NH4FeSe2 (#12) was studied in r²SCAN+rVV10, where its calculated minimum direct band gap equals 1.19 eV.

Within DFT-HSE06, β-V2O5 is found to have a calculated minimum direct band gap of 3.21 eV. When V2O5 (Pmmn) is measured, the smallest direct gap is 2.3 eV (powder, diffuse reflectance).

Sr2Hf2Ta2O11 (#15) was studied in DFT-HSE06, where its calculated minimum direct band gap equals 5.10 eV, its calculated band gap including spin-orbit coupling equals 4.88 eV, its density ρ equals 8.28 g/cc and its energy relative to competing phases equals 28 meV/atom.

Na2ZnSiO4 (#82) was studied in DFT-HSE06, where its calculated minimum direct band gap equals 5.56 eV, its density ρ equals 3.38 g/cc and its energy relative to competing phases equals 11 meV/atom. As measured, Na2ZnSiO4 (Pc) has a density of 3.4 g/cm³ (single crystal).